Simulation summary

Formula & Symmetry & Case & lab value & Functional & Remark & Result \\
\hline
Ga3 Mg2 O8 Sc1 & #8 & - & - & r²SCAN & doubtful & hole mass (harmonic mean over directions) 1.944 m_e \\
Pt1 Se6 Sn2 & #164 & -2.4% uniaxial strain along [11-20] & - & PET-MAD-S 1.6+D3(BJ) (machine-learned potential) & - & energy relative to the unstrained cell 4.443 meV/atom; uniaxial stress, positive in tension -2.474 GPa \\
Ba1 O6 Sc2 Ti1 & #155 & - & - & PBE+U+D3(BJ)-ATM & doubtful & hole mass (harmonic mean over directions) 1.526 m_e \\
C3 Mo1 Ta2 & #12 & +0.75% uniaxial strain along [001] & - & GGA-PBEsol & - & volume 11 Å³ per atom \\
WMoO6 & Pmm2 & +1.5% uniaxial strain along [001] & - & GGA-PBEsol & - & longest distance from W to its first shell of neighbours 1.898 Å; mean transverse strain -0.225 % \\
Nb1 O4 Ru1 & #65 & - & - & MACE-MPA-0 (machine-learned potential) & - & volume 12 Å³ per atom \\
Ba3 O9 Sr1 Ta2 & #164 & +1% biaxial strain in the (11-20) plane & - & GGA-PBEsol & - & strain normal to the (11-20) plane -0.684 % \\
ScGa2N3 & P3m1 & - & - & HSE03 & - & computed band gap 3.4 eV \\
C2 Ge1 Si3 & #36 & at 4 GPa & - & GGA-PBEsol & - & volume 13 Å³ per atom \\
Ge1 Si1 Sn2 & #11 & - & - & GGA-PBEsol & without LO-TO splitting & highest zone-center phonon frequency 365 cm⁻¹ \\
As2 Nb3 P2 Ta1 & #8 & +2% biaxial strain in the (001) plane & - & GGA-PBEsol & doubtful & density of states within about 0.2 eV of the Fermi level 0.163 states/eV per atom \\
Nb1 O8 Ti3 & #10 & +1% biaxial strain in the (010) plane, other dimensions held & - & GGA-PBEsol & doubtful & density of states within about 0.4 eV of the Fermi level 0.326 states/eV per atom \\
WSe2 & - & sheet, +2% biaxial strain in its plane & - & GGA-PBEsol & - & lowest optical phonon at the zone centre (negative if imaginary) 171.6 cm⁻¹ \\
potarite (PdHg) & - & +4.5% biaxial strain in the (001) plane & unstrained PdHg (P4/mmm): volume = 16.91 Å³/atom (diffraction) & WC & - & volume 17 Å³ per atom \\
Al1 Ga1 O3 & #148 & at 1.5 GPa & - & GGA-PBEsol & - & change in volume -0.635 % \\
cubic BaZrO$_3$ & #221 & +1.6% biaxial strain in the (110) plane & unstrained BaZrO3 (perovskite, Pm-3m): static permittivity = 43 (298 K) & GGA-PBE & doubtful & static dielectric constant 135 \\
Ge3 O8 Sn1 & #71 & - & - & rigid-ion Morse (force field) & - & volume 10 Å³ per atom \\
Ir1 Mn1 & #12 & - & - & GGA-PBEsol & - & density of states within about 0.4 eV of the Fermi level 0.920 states/eV per atom; largest spin moment on one atom 2.580 μB \\
As1 Br1 Ga2 & #160 & +0.5% biaxial strain in the (0001) plane & - & DFT-LDA & without LO-TO splitting & highest zone-center phonon frequency 281 cm⁻¹ \\
PdNi3Si4 & Pm & - & - & r²SCAN & - & density of states within about 0.2 eV of the Fermi level 0.244 states/eV per atom \\
N6 Nb1 Ta5 & #8 & - & - & r²SCAN & - & formation energy -1.4 eV per atom \\
Ga2 In1 O6 Sc1 & #146 & - & - & GGA-PBE & - & volume 11 Å³ per atom \\
Bi3 S2 Sb3 Se4 & #156 & at 3 GPa & - & r2SCAN+D3(BJ) & - & volume 26 Å³ per atom \\
Mg4 O8 Si1 Ti1 & #156 & - & - & rigid-ion Morse (force field) & - & shear modulus (Hill average) 41.35 GPa; Young's modulus (Hill average) 109.6 GPa; elastic constant C11 134.9 GPa; elastic constant C12 82.23 GPa; elastic constant C13 61.43 GPa; elastic constant C33 296.6 GPa \\